DFT results

Within PBE, GaInN2 (#8) is found to have a calculated bandgap of 0.64 eV. Experiment gives In0.5Ga0.5N (alloy, wurtzite, P63mc) a band gap of 1.75 eV (film, 295 K, optical absorption).
Within HSE06, C2CuInO6 (#148) is found to have a calculated bandgap of 2.12 eV.
stannite CZTSe was studied in HSEsol, where its calculated bandgap equals 0.41 eV. In experiments on Cu2ZnSnSe4 (I-4), the band gap is 1.0 eV (direct).
cubic lead hafnate (#221) (at 8 GPa) was studied in HSE06@PBE, where its calculated bandgap equals 3.52 eV. Measurements on PbHfO3 (perovskite, Pbam) at ambient pressure find a band gap of 3.4 eV (optical measurement).
Al3Ni3YZr2 (#8) was studied in PBE, where its calculated bandgap equals 0.00 eV.
CuGeO2 (#8) was studied in vdW-DF-cx, where its calculated bandgap equals 0.00 eV.
Within GW (G₀W₀@PBE), tetragonal potassium niobate (-2.25% axial strain in the [110] direction) is found to have a calculated bandgap of 2.88 eV.
Within r2SCAN, Si11Sn (#156) is found to have a calculated bandgap of 0.00 eV.